{"formula": "MoWSe4", "sg": "P-6m2", "case": "point defect S_{Se} (next to 3 Mo), 1/16 substitution", "xc": "LDA", "calculated widest gap near the Fermi level [eV]": 0.718, "calculated gap between filled and empty levels [eV]": 0.718, "lab value": "Mo0.5W0.5Se2 (monolayer, P63/mmc): optical gap = 1.63 eV (monolayer, 12 K, photoluminescence)"}
{"formula": "BiSbS2I2", "sg": "Pmn21", "case": "2D slab, 1L", "xc": "PBE+D3(BJ)", "ionization potential [eV]": 5.55}